With PBEsol, we obtain for ZnS (P63mc) (-0.75% uniaxial strain along [0001]) a volume of 19 A^3/atom. Measurements on unstrained ZnS (16-layer polytype, P63mc) find a volume of 19.78 Å³/atom (diffraction).
With PET-OMat-S (machine-learned potential), we obtain for ordered MnS0.5Te0.5 (R-3m) (-1.2% uniaxial strain along [0001]) a volume of 19 A^3/atom.